Calculated properties

When HfZrSn2S4Se4 (C2/m, No. 12) is calculated with PET-OMat-S+D3(BJ) (machine-learned potential), the volume is 23.8 Å³/atom.

Measurements on C (graphene, P63/mmc) find a work function of 4.6 eV (monolayer). We ran DFT-LDA on a sheet of graphite (C) (P63/mmc) (2 layers) and found that its work function is 4.52 eV.